DFT results

1. Pd5Al (space group P4/mmm): HISS computed band gap 0.00 eV
2. iridium(III) iodide (space group C2/m): rVV10 computed band gap 1.00 eV; vs expt.: band gap = 1.49 eV (powder, 295 K, diffuse reflectance)
3. Cr3FeS4 (space group I-42m), on the lattice of Cu3FeS4: HSE06 hybrid DFT computed band gap 0.00 eV
4. FeAl2 (space group Fddd): PBEsol+DMFT computed band gap 0.00 eV
5. CoNi5Si3 (space group I-4m2): DFT-LDA computed band gap 0.00 eV
6. Ga$_{2}$LaAg$_{3}$O$_{6}$ (space group C2/m): HSE06 hybrid DFT computed band gap 2.25 eV
7. TiGeO$_{4}$ (space group I$\bar{4}$), -0.75% biaxial strain in the (001) plane: DD-RSH-CAM computed band gap 9.37 eV
8. FeSi$_{5}$ (space group I4/mcm), on the lattice of FeGa5: HSE06 hybrid DFT computed band gap 0.00 eV